First-principles data

Q: What does PBEsol give for rock-salt ZnS [No. 225]?
A: The V/N is 16 Å3/atom.
In experiments on ZnS (P63mc), the volume is 19.81 Å³/atom (diffraction).

Q: What does PET-MAD-S 1.6 (machine-learned potential) give for CdSi [No. 63]?
A: The V/N is 22 Å3/atom.

Q: What does PBEsol give for GaIrMgSr [No. 160]?
A: The V/N is 23 Å3/atom.

Task: estimate the HSE06 result for Ti2PtAl3 [P3m1].
Answer: V/N 16 Å3/atom